{"compound": "orpiment (As2S3)", "method": "r2SCAN", "calculated band gap [eV]": 2.32, "measured": "band gap 2.5 eV (monoclinic)"}
{"compound": "Cs2CuAgC4", "space_group": "I4/mmm", "method": "HSE06", "calculated least direct gap [eV]": 3.07}
{"compound": "Mn7Rh3", "space_group": "Amm2", "method": "r2SCAN", "formation energy [eV/atom]": -0.37}
{"compound": "Ca4Ag3Ge", "space_group": "Pmn2_1", "method": "r2SCAN", "volume [Å³/atom]": 26.2}
{"compound": "Li3SbO4", "space_group": "C2/m", "method": "r2SCAN", "formation energy [eV/atom]": -2.01}
{"compound": "HfCCl8", "space_group": "P-1", "method": "r2SCAN+rVV10", "volume [Å³/atom]": 26.3}
{"compound": "K2CrSbF6", "space_group": "R-3m", "method": "r2SCAN+U", "formation energy [eV/atom]": -2.53}
{"compound": "Li3CuI4", "space_group": "P-43m", "method": "DD-r2SCANH with spin-orbit coupling", "excess of the least direct gap over the band gap by DD-r2SCANH [eV]": 0.00}
{"compound": "K2Be5H12", "space_group": "P-4", "method": "r2SCAN", "magnetic moment [μB/atom]": 0.00}
{"compound": "RbFeTe2", "space_group": "C2/c", "method": "r2SCAN+rVV10", "largest atomic moment [μB]": 3.33, "magnetisation [T]": 0.00}
{"compound": "CaTa2O6", "space_group": "R3", "method": "r2SCANh", "magnetic moment [μB/atom]": 0.00}
{"compound": "Cr4ReB5", "space_group": "Cmcm", "method": "PBE", "magnetic moment [μB/atom]": 0.00}
{"compound": "Mn2GeSi2", "space_group": "Pcca", "method": "r2SCAN", "formation energy [eV/atom]": -0.06}
{"compound": "Ca3Ir3Ge5", "space_group": "R3m", "method": "r2SCAN", "formation energy [eV/atom]": -0.56}
{"compound": "Fe12ZnN4", "space_group": "Im-3", "method": "r2SCAN", "formation energy [eV/atom]": -0.01}
{"compound": "CeMgF6", "space_group": "Fm-3m", "system": "compare: mixture", "method": "BEEF-vdW against the same mixture", "energy in BEEF-vdW above the mixture of its competing phases [meV per atom]": -16}
{"compound": "hexagonal CsNiF3", "method": "r2SCAN+U", "density [g/cm³]": 4.69, "energy above competing phases [meV/atom]": 7}
{"compound": "V7Pd", "space_group": "Pm-3", "method": "PBE", "volume [Å³/atom]": 13.8}
{"compound": "α-NaVO3", "space_group": "C2/c", "method": "r2SCAN+rVV10", "bulk modulus [GPa]": 37}
{"compound": "CrNbO4", "space_group": "I4_1md", "method": "r2SCAN+U", "shear modulus [GPa]": 107, "Young's modulus [GPa]": 277, "measured": "CrNbO4 (alloy, P42/mnm): shear modulus 100 GPa, Young's modulus 253 GPa"}
{"compound": "KNbWO6", "space_group": "Pmn21", "method": "PBEsol, harmonic", "lowest optical phonon at Γ (negative if imaginary) by PBEsol [cm⁻¹]": 76, "highest phonon at Γ without the LO shift by PBEsol [cm⁻¹]": 973, "lowest phonon among the waves that double the cell (negative if imaginary) by PBEsol [cm⁻¹]": 47, "most imaginary phonon (negative, or 0 if there is none) by PBEsol [cm⁻¹]": 0, "top of the phonon spectrum by PBEsol [cm⁻¹]": 976, "mean phonon frequency by PBEsol [cm⁻¹]": 352}
{"compound": "Mn4Ni7Ga4", "space_group": "P-43m", "method": "r2SCAN", "calculated band gap [eV]": 0.00}
{"compound": "LaZnPb", "space_group": "P63/mmc", "method": "r2SCAN", "shear modulus [GPa]": 40, "Young's modulus [GPa]": 97}
{"compound": "Li4Si3O8", "space_group": "I-4", "method": "r2SCAN", "density [g/cm³]": 2.63, "energy above competing phases [meV/atom]": 64, "cohesive energy [eV/atom]": 5.60}